{"formula": "tetragonal YPaO4", "sg": "I4_1/amd", "case": "+4.5% (001) biaxial strain", "xc": "MACE-MPA-0+D3(BJ) (machine-learned potential)", "strain-induced change in total energy [meV per atom]": 65.91, "half-trace of the in-plane stress tensor (compression negative) [GPa]": 17.18}
{"formula": "orthorhombic SbB5N6", "sg": "Amm2", "xc": "HSE06", "remark": "doubtful: the step to a band edge, which was taken from another method's bands, may not hold here", "calculated Eg^dir [eV]": 0.618}
{"formula": "InB4Sb5", "sg": "R3m", "xc": "PET-OMat-S (machine-learned potential)", "remark": "doubtful: it includes the strain energy of another functional's geometry", "enthalpy of formation [eV per atom]": 0.39}
{"formula": "orthorhombic Ni4GeSi3", "sg": "Amm2", "xc": "PBEsol", "DOS near EF (about ±0.2 eV) [states/eV per atom]": 0.293}
{"formula": "cubic Hf3CrN4", "sg": "Pm-3m", "case": "constrained to the Hf3TiN4 lattice", "xc": "PBE", "net magnetic moment μ [μB per atom]": 0.43}
{"formula": "cubic BaTiO3", "sg": "Pm-3m", "case": "-1.5% (001) biaxial strain", "xc": "rigid-ion Morse (force field)", "strain-induced change in total energy [meV per atom]": 3.940, "half-trace of the in-plane stress tensor (compression negative) [GPa]": -3.357}
{"formula": "monoclinic In3B5N8", "sg": "C2", "xc": "PBE", "electron band mass [m₀]": 0.40}
{"formula": "CoNiSi4", "sg": "R-3m", "case": "+1% uniaxial strain along [1-100], other dimensions held", "xc": "GFN1-xTB (tight binding)", "strain-induced change in total energy [meV per atom]": 0.845, "uniaxial tensile stress (negative in compression) [GPa]": 1.766}
{"formula": "hexagonal Al2PBr", "sg": "P-6m2", "case": "at p = 4 GPa", "xc": "PBE0", "calculated bandgap energy [eV]": 0.00}
{"formula": "Sb", "sg": "Pm-3m", "case": "at 6 GPa", "xc": "PET-OMAD-S (machine-learned potential)", "volume per atom [A^3/atom]": 26.3, "observed": "Sb (Pm-3m) at ambient pressure: volume = 31.55 Å³/atom (diffraction)"}
{"formula": "orthorhombic BiSbO4", "sg": "Cmmm", "case": "uniaxial [010] strain of +2.4%, laterally clamped", "xc": "PBE", "remark": "without LO-TO splitting", "highest phonon wavenumber at q = 0 (without LO–TO splitting) [cm-1]": 658, "observed": "unstrained BiSbO4 (C2/c): highest zone-centre phonon = 783 cm⁻¹ (powder, Raman)"}
{"formula": "SnGeBi4S8", "case": "free-standing 2D crystal", "xc": "PBEsol", "directionally averaged hole effective mass (harmonic mean) [m₀]": 0.741}